DFT results

When NaCl-type gallium nitride is calculated with LDA, the volume is 9.2 Å³ per atom. As measured, GaN (P63mc) has a volume of 11.52 Å³/atom (diffraction).
We ran PET-MAD-S 1.6 (machine-learned potential) on Cs2NaSbCl6 double perovskite and found that its volume is 31.3 Å³ per atom.
When Mn2PI (space group Cm) is calculated with MACE-MPA-0 (machine-learned potential) (remark: doubtful), the shear modulus (Hill average) is 15.17 GPa, the Young's modulus (Hill average) is 39.62 GPa, the highest zone-centre vibration of the computed cell is 320.3 cm⁻¹, the Poisson's ratio (Hill average) is 0.306, the longitudinal speed of sound in a polycrystal is 3.188 km/s and the transverse speed of sound in a polycrystal is 1.685 km/s.
We ran MACE-MPA-0 (machine-learned potential) on Ni4Au3Ag2Sn3 (space group P-3m1) (remark: without LO-TO splitting) and found that its highest zone-center phonon is 177 cm⁻¹.
We ran HSE06 on SiGe5N8 (space group Cc) (-2.4% biaxial strain parallel to (001)) and found that its theoretical smallest direct gap is 4.756 eV.
When TaNbN2 (space group P-6m2) is calculated with PET-MAD-S 1.6 (machine-learned potential), the lowest optical phonon at the zone centre (negative if imaginary) is 172.2 cm⁻¹.
We ran MS2 on WTi2SnS8 (space group C2/m) (remark: doubtful: it includes the strain energy of another functional's geometry) and found that its formation energy is -0.88 eV per atom.
When an isolated sheet of GeBi2STe3 is calculated with LDA (remark: doubtful), the ionization energy is 4.69 eV.
We ran PBE on Ta7Fe3B8 (space group P6/mmm) and found that its magnetic moment is 0.09 μB per atom.
When ReO3-type tungsten trioxide is calculated with PBE+rVV10L, the lowest optical phonon at the zone centre (negative if imaginary) is -266.5 cm⁻¹.
We ran PBE on HfSiC2 (space group P3m1) (remark: without LO-TO splitting) and found that its highest zone-center phonon is 840 cm⁻¹.
We ran PBEsol on chalcopyrite CdSnSb2 (remark: doubtful) and found that its shear modulus (Hill average) is 18.03 GPa, its Young's modulus (Hill average) is 47.46 GPa, its elastic constant C11 is 59.40 GPa, its elastic constant C12 is 35.10 GPa, its elastic constant C13 is 34.87 GPa and its elastic constant C33 is 59.18 GPa.
When Hf4Zr3N7 (space group R-3m) (+1% [0001] uniaxial strain, lateral dimensions fixed) is calculated with PBEsol, the mean distance to the nearest neighbour is 2.249 Å, the shortest distance from Hf to its first shell of neighbours is 2.227 Å and the longest distance from Hf to its first shell of neighbours is 2.267 Å.
We ran r2SCAN+rVV10 on titanium disulfide (space group P-3m1) (+2.4% biaxial strain parallel to (0001)) (remark: without LO-TO splitting) and found that its highest zone-center phonon is 357 cm⁻¹.
We ran r²SCAN on WHfSi2 (space group Pmc21) and found that its density of states within about 0.2 eV of the Fermi level is 0.576 states/eV per atom.
We ran rVV10 on MnCoCl2Br2 (space group C2/m) (remark: not the ground state) and found that its volume is 24.1 Å³ per atom.
We ran PBE+U on Hg2VO4 (space group Fd-3m) and found that its magnetic moment is 0.00 μB per atom.
When Ca2OI2 (space group Cmmm) is calculated with MACE-MPA-0+D3(BJ) (machine-learned potential), the lowest optical phonon at the zone centre (negative if imaginary) is -50.18 cm⁻¹.
When Ge2ZrTiO8 (space group P2) (-0.75% biaxial strain in the (001) plane) is calculated with PBE, the volume is 12.0 Å³ per atom.
We ran SevenNet-0 (machine-learned potential) on Zr2GeO6 (space group P-3m1) and found that its lowest optical phonon at the zone centre (negative if imaginary) is -166.9 cm⁻¹.
When GeSi3O8 (space group P3) is calculated with r²SCAN, the volume is 16.2 Å³ per atom.
When NiIrZnSi (space group F-43m) (P = 6 GPa) is calculated with PET-OMat-S (machine-learned potential) (remark: without LO-TO splitting), the highest zone-center phonon is 272 cm⁻¹.
We ran HSE06@PBE on orthorhombic Sr2Si (space group Pnma) (+1.5% biaxial strain in the (010) plane) and found that its theoretical smallest direct gap is 0.879 eV.
We ran PBE on Sn2SeTe (space group R-3m) and found that its volume is 30.7 Å³ per atom.
We ran PET-OMat-S (machine-learned potential) on InGaN2 (space group R3m) (-1% uniaxial strain along [0001]) and found that its energy relative to the unstrained cell is 1.188 meV/atom and its uniaxial stress, positive in tension is -2.671 GPa.
We ran MS2 on CaMgAsBr (space group Pmm2) and found that its formation energy is -1.10 eV per atom.
We ran rev-vdW-DF2 on iron(II) iodide (space group P-3m1) and found that its volume is 30.0 Å³ per atom.
When cubic antiperovskite rubidium auride oxide is calculated with SevenNet-0 (machine-learned potential), the bulk modulus is 20 GPa.
We ran SevenNet-0 (machine-learned potential) on orthorhombic lanthanum dititanate (space group Cmc21) and found that its volume is 13.1 Å³ per atom. As measured, La2Ti2O7 (P21) has a volume of 12.65 Å³/atom (diffraction).
When MgZnSi2O6 (space group Cm) (+1% biaxial strain parallel to (100)) is calculated with rigid-ion Morse (force field), the energy relative to the unstrained cell is 1.776 meV/atom and the mean in-plane stress, positive in tension is 2.832 GPa.
When ZrNbPt2 (space group Amm2) is calculated with r²SCAN, the formation energy is -0.84 eV per atom.
When aluminum tantalate (space group P2/c) is calculated with HSE06@PBE, the theoretical smallest direct gap is 5.767 eV.